How well do first-principles methods describe rock-salt UO?

Lattice constant a: calculated: vdW-DF3-opt2 4.831 Å; HSE06+D3 4.822 Å; GGA-PBE 4.857 Å; optB86b-vdW 4.834 Å; HSE 4.884 Å; rev-vdW-DF2 4.836 Å; B3LYP 5.028 Å; revTPSS 4.814 Å; vdW-DF-cx 4.811 Å; DFT-LDA 4.764 Å; AM05 4.784 Å; PBE0 4.889 Å; GGA-PBEsol 4.79 Å; HSEsol 4.839 Å | lab: 4.92 Å (NaCl type, 298 K)
Volume: calculated: GGA-PBEsol 13.74 Å³/atom; vdW-DF2 15.95 Å³/atom; r2SCAN+D3 14.31 Å³/atom; revPBE+D3 13.96 Å³/atom; RPBE 14.73 Å³/atom; r²SCAN 14.44 Å³/atom; revTPSS 13.94 Å³/atom; DFT-LDA 13.51 Å³/atom; HSEsol 14.16 Å³/atom; rev-vdW-DF2 14.14 Å³/atom; PBE0 14.6 Å³/atom; BEEF-vdW 14.79 Å³/atom; HSE 14.56 Å³/atom; vdW-DF3-opt2 14.09 Å³/atom | lab: 14.89 Å³/atom (diffraction)